Compound, Space group, Functional, Result, experimental value
antiperovskite Sc3InN, Pm-3m, r2SCAN, degree of elongation of the equilibrium particle shape 1; flatness of the equilibrium crystal habit 1; percentage of total facet area from the dominant form in the equilibrium morphology 60 %; mean surface energy of the equilibrium morphology 1.598 J/m^2; energy of formation for a particle 5 nanometres in size -1.044 eV/atom; sphericity (Wulff construction) 0.93, -
orthorhombic Ni3 Rh1 Si2(010), Pmc2_1, "RPA, on RPBE's structures", RPA adsorption energy of H -0.45 eV; CO adsorption energy E_ads calculated within the random-phase approximation (RPA) -1.36 eV; RPA relative adsorption energy E_ad(H) − E_ad(CO) 0.91 eV, -
3R-MoSe2, -, HSE06 with spin-orbit coupling, calculated bandgap energy 1.4 eV, "MoSe2 (R3m): optical gap 1.54 eV (nanostructure, 1 layer, photoluminescence)"
orthorhombic Cu1 O1 Sc3, Cmcm, r2SCAN, crystallographic density D_x 4.44 g/cm3; signed distance to the hull of all other phases (positive above) 60 meV per atom; cohesive energy of the solid 5.18 eV/atom; N(E_F) 0.93 per eV per atom, -